Simulation summary

According to PET-OMAD-S+D3(BJ) (machine-learned potential), BeHgZn2S4 (space group R3m) (remark: without LO-TO splitting) has a highest optical phonon frequency at Γ of 610 cm-1.

At the LDA level, RbLiS (space group F-43m) shows a formation energy per atom of -1.10 eV/atom.

At the r²SCAN level, Fe6Co4MnNi (space group C2/m, no. 12) shows a formation energy per atom of -0.13 eV/atom.

According to GGA-PBEsol, Nb5Ti (space group C2/m) has a volume per atom of 17.3 Å3/atom.

At the SevenNet-l3i5 (machine-learned potential) level, WReTeSe3 (space group Pmn21, no. 31) (remark: doubtful: it includes the strain energy of another functional's geometry) shows a formation energy per atom of -0.27 eV/atom.

At the r²SCAN level, FeB-type TiSi (space group Pnma) (+1% biaxial strain in the (001) plane, other dimensions held) shows an EPC constant λ of 0.127 and an electron mean free path (EMFP) at room temperature of 14.55 nm.

According to SG4, TaWSi2C4 (space group P3m1, no. 156) has a formation energy per atom of 0.13 eV/atom.

At the HSE06 level, TiZrZn2 (space group Fm-3m, no. 225) (on the lattice of HfZrZn2) (remark: doubtful) shows a mean carrier speed at the Fermi energy of 3.399 10⁵ m/s.

At the HSE06 level, Fe2P-type Pd2Ge (+5.4% shear strain between [0001] and [11-20]) shows a calculated Eg of 0.00 eV.

According to rigid-ion Morse (force field), monoclinic zirconium(IV) oxide (space group P21/c, no. 14) (-1.2% uniaxial strain along [010]) has a volume per atom of 11.8 Å3/atom. When unstrained ZrO2 (P21/c) is measured, the volume is 11.88 Å³/atom (diffraction).

According to HSE06, Zn2Hg4Se3S3 (space group P1, no. 1) has an average electron effective mass of 0.08 m0.

According to MS0, kesterite-type MgCu2SnSe4 (+4.5% shear strain between [110] and [001]) (remark: doubtful: the gap is so narrow that the bands may be crossed or inverted) has a calculated minimum vertical band gap of 0.130 eV.

According to GGA-PBEsol, IrAgCuGa (space group F-43m) has a compression modulus of 189 GPa.

According to r²SCAN, Sc4N3 (space group I4/mmm, no. 139) has a density of 4.010 g/cm^3, a nearest-neighbor distance averaged over all atoms of 2.213 Å, a length of lattice vector a of 4.510 Å, a unit cell dimension c of 9.035 Å and a mean radius of the first coordination shell around the scandium site of 2.246 Å.

At the HSE06 level, Ta4GaGe (space group I422, no. 97) shows a volume per atom of 16.7 Å3/atom.

At the SOGGA level, InNiSe2 (space group P-6m2, no. 187) shows a volume per atom of 20.6 Å3/atom.

At the r²SCAN level, Rb2LiIrBr6 (space group P-3m1) shows a lowest zone-center optical phonon frequency (negative if imaginary) of 25.95 cm-1, an average ε∞ of 3.282, an isotropically averaged refractive index n(λ → ∞) of 1.812 and a refractive index difference ne − no of -0.011.

At the MN12-SX level, GaAlN2 (space group Pmmn, no. 59) shows a calculated minimum vertical band gap of 4.226 eV.

At the GGA-PBEsol level, Na7BiO6 (space group R3, no. 146) shows a Voigt–Reuss–Hill shear modulus of 19.09 GPa, an aggregate Young's modulus Y (VRH) of 51.74 GPa, a C11 of 87.60 GPa, a C12 of 62.63 GPa and a C13 of 39.93 GPa.

At the vdW-DF3-opt1 level, Ba2STe (space group P4/mmm, no. 123) shows a calculated minimum vertical band gap of 1.592 eV.

According to PET-OMAD-S (machine-learned potential), In2Sn2BiSb (space group P-4m2, no. 115) (remark: doubtful: the cell and its end members may not have kept one structure) has an enthalpy of mixing ΔH_mix from the F-43m end members InSnBi and InSnSb of -4.371 meV/atom.

According to HSE06, BaSrCa2Sb2O (space group I4mm) has a calculated minimum vertical band gap of 1.240 eV.

According to HSE06, CsPdBr3 (space group C2/m, no. 12) (+1.5% biaxial strain in the (100) plane) has a calculated Eg of 2.60 eV.

According to OFR2, La2AgGa3 (space group P3m1, no. 156) (at 1.5 GPa) has a volume per atom of 22.7 Å3/atom.

According to SevenNet-l3i5+D3(BJ) (machine-learned potential), BaGeAs2O8 (space group C2/m, no. 12) (-1% biaxial strain in the (001) plane) has a lowest zone-center optical phonon frequency (negative if imaginary) of 66.17 cm-1.

According to SevenNet-0 (machine-learned potential), MgLaScCd (space group F-43m) (-1% uniaxial strain along [100]) has a volume per atom of 26.5 Å3/atom.

According to BEEF-vdW, t-hafnium(IV) oxide (-2.4% biaxial strain in the (001) plane) has a volume per atom of 11.0 Å3/atom. Measurements on unstrained HfO2 (P21/c) find a volume of 11.53 Å³/atom (diffraction).

According to r2SCAN+D3(BJ), bismuth thioiodide (BiSI) (space group P3m1, no. 156) has a volume per atom of 32.8 Å3/atom. In experiments on BiSI (Pnma), the volume is 29.62 Å³/atom (diffraction).

According to AM05, HfZr2 (space group P6/mmm) (-1.5% biaxial strain in the (0001) plane) has a calculated Eg of 0.00 eV. In experiments on unstrained HfZr2 (phase not stated), the band gap is 0 eV (a metal, no gap).

At the r²SCAN level, InYAl (space group P63/mmc) shows a density of 5.548 g/cm^3, a nearest-neighbor distance averaged over all atoms of 2.887 Å, a length of lattice vector a of 4.679 Å, a unit cell dimension c of 7.283 Å and an average of the 3 shortest interatomic distances from the In site of 2.702 Å.

At the DD-r2SCANH level, TiGe2C3 (space group P63mc, no. 186) shows a calculated Eg of 1.63 eV.

According to GGA-PBEsol, Zn4Hg2Se4TeS (space group Cm) has a compression modulus of 56 GPa.